Q: What does PBEsol give for AlGaAsSb (space group P3m1) (under biaxial strain of -1% in the (0001) plane)?
A: The length of lattice vector a is 4.119 Å, the c is 6.897 Å, the density is 4.808 g/cm3, the mean distance to the closest neighbouring atom is 2.506 Å, the d_min(Al–first shell) is 2.495 Å and the longest center-to-vertex distance in the Al coordination polyhedron is 2.667 Å.

Q: What does PET-MAD-S 1.6 (machine-learned potential) give for GaIn3P2As2 (space group Pmm2)?
A: The V/N is 26 Å3/atom.

Q: What does GFN1-xTB (tight binding) give for a 2D sheet of WSSe (-2% equibiaxial in-plane strain)?
A: The total energy per atom referenced to zero strain is 10.33 meV/atom and the mean normal membrane stress (tension positive) is -2.836 N/m.

Task: estimate the optB88-vdW result for Co3VSi4 (space group R3) (remark: doubtful: it includes the strain energy of another functional's geometry).
Answer: formation energy from the elements -0.3 eV/atom

Task: estimate the HSE06@PBE result for Al2GaN3 (space group P3m1) (ordered P3m1 structure with 33% unlike-atom pairs).
Answer: computed lowest direct band-gap energy E_dir 4.482 eV
Measurements on Al2GaN3 (alloy, P63mc) find a band gap of 4.87 eV (film, optical transmittance and reflectance).

Q: What does PBE+D3(BJ) give for Na6SbBi (space group P-6m2)?
A: The stiffness matrix element C33 is 52.45 GPa, the stiffness matrix element C44 is 8.76 GPa, the Poisson's ratio νH in the Hill approximation is 0.231, the longitudinal acoustic velocity (polycrystalline average) is 3.408 km s⁻¹, the vt (polycrystal) is 2.016 km s⁻¹ and the Debye temperature ΘD from the average sound velocity is 216.8 K.

Task: estimate the r²SCAN+D3(BJ) result for HgPbS2 (space group P3m1) (remark: doubtful: the gap is so narrow that the bands may be crossed or inverted).
Answer: computed lowest direct band-gap energy E_dir 0.128 eV

Task: estimate the PBE0@PBE result for hexagonal MgCsCl3 (space group P63/mmc) (under biaxial strain of -0.5% in the (0001) plane).
Answer: computed lowest direct band-gap energy E_dir 7.237 eV
Measurements on unstrained MgCsCl3 (P63/mmc) find a band gap of 8.5 eV.

Task: estimate the r2SCAN result for MnP-type IrSi (space group Pnma) (at 2.5 GPa).
Answer: length of lattice vector a 5.539 Å, b-axis length 3.227 Å, c 6.276 Å, density 13.05 g/cm3, mean distance to the closest neighbouring atom 2.404 Å and d_min(Si–first shell) 2.404 Å
In experiments on IrSi (Pnma), a = 5.546 Å (powder, on the paper's own axes). In experiments on IrSi (Pnma) at ambient pressure, the density is 13.1 g/cm³.

Q: What does GW (G₀W₀@PBE) give for Al2YScO6 (space group P-3m1) (under biaxial strain of -3% in the (0001) plane)?
A: The computed lowest direct band-gap energy E_dir is 6.241 eV.

Task: estimate the LDA result for InAg2 (space group P63/mmc) (at 10 GPa).
Answer: DOS within ~0.2 eV of EF 0.215 states/eV per atom

Q: What does PET-OMAD-S (machine-learned potential) give for InGaSe2 (space group P4/mmm)?
A: The V/N is 22 Å3/atom.

Task: estimate the r2SCAN result for Zn4CdMg3O8 (space group Pm) (at 12 GPa).
Answer: computed lowest direct band-gap energy E_dir 2.046 eV

Task: estimate the r²SCAN+rVV10 result for SbB3N4 (space group P-6m2) (on the lattice of AlB3N4).
Answer: DOS within ~0.2 eV of EF 0.089 states/eV per atom

Q: What does PBEsol give for BaCaTi2O6 (space group Pm) (at 4 GPa)?
A: The V/N is 12 Å3/atom.

Task: estimate the PBEsol result for CrGe2S3 (space group Immm) (uniaxial [001] strain of -2.4%).
Answer: length of lattice vector a 3.729 Å, b-axis length 5.228 Å, c 10.80 Å, density 4.627 g/cm3, mean distance to the closest neighbouring atom 2.541 Å and d_min(Ge–first shell) 2.595 Å